The (11-20) surface of CoPd in R-3m (5.4 Å film) was studied in DFT (PBE), where its surface energy equals 1.66 J/m2. Within PET-OMat-S (machine-learned potential), a neutral Al vacancy (site 2 of 6) in InAl6P5As2 in Imm2 (28-atom cell, from the pure elements) is found to have a formation energy of 4.75 eV. Within DFT (PBE), cubic TiTaRe<sub>2</sub> in Fm-3m, cubic is found to have a lattice constant a of 6.326 Å, a density of 15.77 g/cm³, a mean distance to the nearest neighbour of 2.739 Å and a shortest distance between two atoms of 2.739 Å. Within PW91+U, cubic LaGd<sub>3</sub>Pt<sub>4</sub>Bi<sub>4</sub> in P-43m, cubic is found to have a calculated band gap of 0.00 eV. A neutral Ni-on-Si antisite in Co3NiSi8 in Pm-3m (24-atom cell, from the pure elements) was studied in SCAN (remark: doubtful: it includes the strain energy of another functional's geometry), where its formation energy equals 1.17 eV. When Ta2O5 (phase not stated) is measured, the electron affinity is 3.3 eV. A (100) slab of orthorhombic Ta<sub>2</sub>O<sub>5</sub> in Cmmm, orthorhombic (d<sub>slab</sub> = 7.7 Å) was studied in PW91, where its electron affinity equals 4.22 eV. Within PET-OMat-S (machine-learned potential), CuGaSTe in Pm (remark: doubtful: it includes the strain energy of another functional's geometry) is found to have a formation energy of -0.16 eV/atom. A (110) slab of L10 PtNi in P4/mmm, tetragonal (d<sub>slab</sub> = 9.5 Å) was studied in DFT (PBEsol), where its surface energy equals 2.47 J/m2. Within DFT (PBEsol), Ge incorporated on the Si sublattice (Ge<sub>Si</sub>) in MnP-type NiSi (on 1 of 16 sublattice sites) is found to have a density of states within about 0.4 eV of the Fermi level of 0.269 states/eV per atom. A (100) slab of tetragonal GeSi<sub>5</sub> in I-4m2, tetragonal (H-capped slab of thickness 3.9 Å) was studied in DFT (PBEsol), where its electron affinity equals 3.02 eV. Within r2SCAN meta-GGA, a (11-20) slab of rhombohedral In<sub>2</sub>GaAl<sub>2</sub>As<sub>5</sub> in R3m, rhombohedral (d<sub>slab</sub> = 8.3 Å) is found to have a surface energy of 0.64 J/m2. Within DFT (PBE), monoclinic KMnS<sub>2</sub> in C2/c, monoclinic is found to have a formation energy of -0.91 eV/atom. A (110) slab of CsCl-type RuSi in Pm-3m, cubic (d<sub>slab</sub> = 8.2 Å) was studied in PET-OMat-S (machine-learned potential), where its surface energy equals 1.56 J/m2. Within DFT (PBEsol), a neutral Si interstitial in IrAgSi2 in Pmn21 (32-atom cell) is found to have a largest shift of a host atom of 1.251 Å. monoclinic MoP<sub>4</sub> in C2/c, monoclinic was studied in DFT-LDA (remark: doubtful: it includes the strain energy of another functional's geometry), where its formation energy equals -0.44 eV/atom. A (110)-oriented film of Ta (thickness ≈ 14 Å, Au substituted for the outermost Ta) was studied in DFT (PBEsol), where its work function equals 4.47 eV. Within r2SCAN meta-GGA, a neutral missing Al atom (v<sub>Al</sub>) in orthorhombic MgAlB<sub>4</sub> in Immm, orthorhombic (simulation box of 24 atoms) is found to have a density of states within about 0.4 eV of the Fermi level of 0.200 states/eV per atom. In experiments on Mo0.25W0.75S2 (alloy, P63/mmc), the band gap is 2.27 eV (1 layer, 300 K, scanning tunnelling spectroscopy). Within HSE06@PBE, orthorhombic W<sub>3</sub>MoS<sub>8</sub> in Pmm2, orthorhombic is found to have a calculated widest gap near the Fermi level of 1.431 eV and a calculated gap between filled and empty levels of 1.431 eV. monoclinic In<sub>4</sub>BrClI<sub>2</sub> in Cm, monoclinic was studied in DFT (PBEsol), where its formation energy equals -0.67 eV/atom. A freestanding sheet of Ti<sub>2</sub>Sn<sub>2</sub>S<sub>4</sub>Te<sub>3</sub>Se was studied in r2SCAN+D3(BJ)-ATM, where its formation energy equals -0.70 eV/atom. In experiments on YCl3 (C2/m), the density is 2.67 g/cm³. Within DFT (PBE), YCl3 in P63/m is found to have a density of 2.599 g/cm³, a mean distance to the nearest neighbour of 2.681 Å, a lattice constant a of 8.884 Å, a lattice constant c of 3.651 Å and a mean distance from Y to its 9 nearest neighbours of 3.023 Å. Zn incorporated on the Li sublattice (Zn<sub>Li</sub>) (site 2 of 2) in tetragonal Li<sub>3</sub>PSe<sub>4</sub> in I-42m, tetragonal (on 1 of 12 sublattice sites) was studied in r2SCAN meta-GGA (remark: doubtful: it includes the strain energy of another functional's geometry), where its substitution energy equals 2.01 eV. Within MACE-MPA-0 (machine-learned potential), a (11-20) slab of trigonal MgCdZnO<sub>3</sub> in P3m1, trigonal (d<sub>slab</sub> = 5.0 Å) is found to have a surface energy of 0.90 J/m2. Al incorporated on the Ga sublattice (Al<sub>Ga</sub>) in cubic InGa in Pm-3m, cubic (on 1 of 16 sublattice sites) was studied in DFT-LDA (remark: doubtful: it includes the strain energy of another functional's geometry), where its substitution energy equals 0.26 eV.